AlB2-type magnesium diboride (P6/mmm) | GGA-PBEsol | elastic constant C33 255.4 GPa | elastic constant C44 70.52 GPa | highest zone-centre vibration of the computed cell 761.1 cm⁻¹ | Poisson's ratio (Hill average) 0.185 | longitudinal speed of sound in a polycrystal 10.83 km/s | transverse speed of sound in a polycrystal 6.731 km/s; vs experiment: Poisson's ratio = 0.183 (ceramic, resonant ultrasound spectroscopy)
CaAl2Si2-type BaCd<sub>2</sub>As<sub>2</sub> | GGA-PBEsol | elastic constant C33 85.36 GPa | elastic constant C44 23.78 GPa | Poisson's ratio (Hill average) 0.268 | longitudinal speed of sound in a polycrystal 3.753 km/s | transverse speed of sound in a polycrystal 2.113 km/s | elastic Debye temperature 233.9 K
Ta<sub>2</sub>Co (I4/mcm) | GGA-PBEsol | elastic constant C33 398.3 GPa | elastic constant C44 79.79 GPa | Poisson's ratio (Hill average) 0.343 | longitudinal speed of sound in a polycrystal 4.778 km/s | transverse speed of sound in a polycrystal 2.333 km/s | elastic Debye temperature 316.1 K
TaW<sub>2</sub>CN<sub>2</sub> (P-6m2) | GGA-PBEsol | elastic constant C33 876.2 GPa | elastic constant C44 226.6 GPa | Drude plasma energy (mean over directions) 4.755 eV | Drude plasma energy (in the basal plane) 4.773 eV | Drude plasma energy (along c) 4.720 eV | resistivity times mean free path, ρλ (mean over directions) 12.26 10⁻¹⁶ Ω m²
Nb<sub>2</sub>ZrTiN<sub>4</sub> (P4mm) | GGA-PBEsol | elastic constant C33 636.3 GPa | elastic constant C44 107.1 GPa | Poisson's ratio (Hill average) 0.269 | longitudinal speed of sound in a polycrystal 8.357 km/s | transverse speed of sound in a polycrystal 4.696 km/s | elastic Debye temperature 708.7 K
TlYTe<sub>2</sub> (R-3m) | GGA-PBEsol | elastic constant C33 60.64 GPa | elastic constant C44 31.78 GPa | Poisson's ratio (Hill average) 0.249 | longitudinal speed of sound in a polycrystal 3.071 km/s | transverse speed of sound in a polycrystal 1.776 km/s | elastic Debye temperature 183.3 K
NaYS<sub>2</sub> (sodium yttrium sulfide) (R-3m) | GGA-PBEsol | elastic constant C33 69.16 GPa | elastic constant C44 26.75 GPa | Poisson's ratio (Hill average) 0.233 | longitudinal speed of sound in a polycrystal 5.255 km/s | transverse speed of sound in a polycrystal 3.102 km/s | elastic Debye temperature 364.8 K
Pd<sub>2</sub>Cd<sub>3</sub> (P-3m1) | DFT-LDA | elastic constant C33 224.0 GPa | elastic constant C44 19.89 GPa | Poisson's ratio (Hill average) 0.397 | longitudinal speed of sound in a polycrystal 3.976 km/s | transverse speed of sound in a polycrystal 1.644 km/s | elastic Debye temperature 210.0 K
CuAu-ordered GaAlAs<sub>2</sub>, [001] axis strained uniaxially by -2.4% | GGA-PBEsol | elastic constant C33 103.6 GPa | elastic constant C44 54.01 GPa | energy relative to the unstrained cell 3.007 meV/atom | uniaxial stress, positive in tension -1.706 GPa | Poisson's ratio (Hill average) 0.263 | longitudinal speed of sound in a polycrystal 5.313 km/s
Zr<sub>3</sub>MoN<sub>4</sub> (P-6m2) | r²SCAN | elastic constant C33 487.6 GPa | elastic constant C44 101.0 GPa | Poisson's ratio (Hill average) 0.299 | longitudinal speed of sound in a polycrystal 7.584 km/s | transverse speed of sound in a polycrystal 4.062 km/s | elastic Debye temperature 598.6 K
TiAlN<sub>2</sub> (I-42d) | GGA-PBEsol | elastic constant C33 253.3 GPa | elastic constant C44 103.7 GPa | Poisson's ratio (Hill average) 0.330 | longitudinal speed of sound in a polycrystal 8.950 km/s | transverse speed of sound in a polycrystal 4.510 km/s | elastic Debye temperature 672.5 K
Ni<sub>3</sub>Hf<sub>2</sub>S<sub>2</sub> (R-3m) | r²SCAN | elastic constant C33 291.6 GPa | elastic constant C44 68.74 GPa | Poisson's ratio (Hill average) 0.314 | longitudinal speed of sound in a polycrystal 4.866 km/s | transverse speed of sound in a polycrystal 2.534 km/s | elastic Debye temperature 345.5 K
macedonite (lead titanate), (001) biaxial strain, ε = +0.8% | GGA-PBEsol | elastic constant C33 56.39 GPa | elastic constant C44 52.38 GPa | energy relative to the unstrained cell 0.622 meV/atom | mean in-plane stress, positive in tension 1.046 GPa | Poisson's ratio (Hill average) 0.259 | longitudinal speed of sound in a polycrystal 4.310 km/s; vs experiment: unstrained PbTiO3 (P4mm): C33 = 60 GPa (single crystal, Brillouin scattering); unstrained PbTiO3 (perovskite, P4mm): C44 = 65 GPa (300 K, Brillouin scattering), Poisson's ratio = 0.2 (ceramic, approximate)
In<sub>2</sub>PSb (R3m) | GGA-PBEsol | elastic constant C33 98.66 GPa | elastic constant C44 21.22 GPa | Poisson's ratio (Hill average) 0.300 | Vickers hardness (empirical estimate) 3.590 GPa | longitudinal speed of sound in a polycrystal 3.954 km/s | transverse speed of sound in a polycrystal 2.114 km/s
NbRuN (P4/nmm) | GGA-PBEsol | elastic constant C33 451.4 GPa | elastic constant C44 141.0 GPa | Drude plasma energy (mean over directions) 5.445 eV | Drude plasma energy (in the basal plane) 6.460 eV | Drude plasma energy (along c) 2.344 eV | resistivity times mean free path, ρλ (mean over directions) 8.132 10⁻¹⁶ Ω m²
Zr2HfN3 (P-3m1) | r²SCAN | elastic constant C33 438.5 GPa | elastic constant C44 191.7 GPa | Drude plasma energy (mean over directions) 8.238 eV | Drude plasma energy (in the basal plane) 8.361 eV | Drude plasma energy (along c) 7.987 eV | resistivity times mean free path, ρλ (mean over directions) 7.387 10⁻¹⁶ Ω m²
RbO3Cl (R3m) | r²SCAN | elastic constant C33 24.12 GPa | elastic constant C44 13.65 GPa | Poisson's ratio (Hill average) 0.260 | longitudinal speed of sound in a polycrystal 3.401 km/s | transverse speed of sound in a polycrystal 1.938 km/s | elastic Debye temperature 248.8 K
delafossite CuInO2 (R-3m), at 3 GPa | GGA-PBEsol | elastic constant C33 370.5 GPa | elastic constant C44 15.21 GPa | Poisson's ratio (Hill average) 0.390 | longitudinal speed of sound in a polycrystal 5.489 km/s | transverse speed of sound in a polycrystal 2.335 km/s | elastic Debye temperature 332.1 K
PbCdSe2 (R-3m) | GGA-PBE | elastic constant C33 78.74 GPa | elastic constant C44 23.86 GPa | Poisson's ratio (Hill average) 0.324 | longitudinal speed of sound in a polycrystal 3.317 km/s | transverse speed of sound in a polycrystal 1.691 km/s | elastic Debye temperature 189.1 K
CdMgSe<sub>2</sub> (R3m) | GGA-PBEsol | elastic constant C33 77.49 GPa | elastic constant C44 13.02 GPa | Poisson's ratio (Hill average) 0.362 | longitudinal speed of sound in a polycrystal 3.944 km/s | transverse speed of sound in a polycrystal 1.832 km/s | elastic Debye temperature 204.3 K
Au<sub>2</sub>BiSn (P-6m2) | GGA-PBEsol | elastic constant C33 157.1 GPa | elastic constant C44 22.08 GPa | Poisson's ratio (Hill average) 0.391 | longitudinal speed of sound in a polycrystal 3.068 km/s | transverse speed of sound in a polycrystal 1.297 km/s | elastic Debye temperature 151.4 K
GaBAsSb (R3m), (0001) biaxial strain, ε = +0.8% | GGA-PBEsol | elastic constant C33 186.3 GPa | elastic constant C44 48.93 GPa | energy relative to the unstrained cell 1.298 meV/atom | mean in-plane stress, positive in tension 1.530 GPa | Poisson's ratio (Hill average) 0.206 | longitudinal speed of sound in a polycrystal 5.251 km/s
GaAlP<sub>2</sub> (P3m1), [0001] axis strained uniaxially by -1% | GGA-PBEsol | elastic constant C33 183.5 GPa | elastic constant C44 38.71 GPa | energy relative to the unstrained cell 1.061 meV/atom | uniaxial stress, positive in tension -1.661 GPa | Poisson's ratio (Hill average) 0.271 | longitudinal speed of sound in a polycrystal 6.809 km/s
TiTaAl<sub>2</sub> (P4/mmm) | GGA-PBEsol | elastic constant C33 208.6 GPa | elastic constant C44 121.6 GPa | Drude plasma energy (mean over directions) 5.159 eV | Drude plasma energy (in the basal plane) 5.078 eV | Drude plasma energy (along c) 5.318 eV | resistivity times mean free path, ρλ (mean over directions) 9.973 10⁻¹⁶ Ω m²